First-principles data

Compound; experimental value; Theory; Cell volume per atom [Å^3/atom]
2H delafossite CuAlO2; volume 9.99 Å³/atom (diffraction); SevenNet-l3i5 (machine-learned potential); 10.2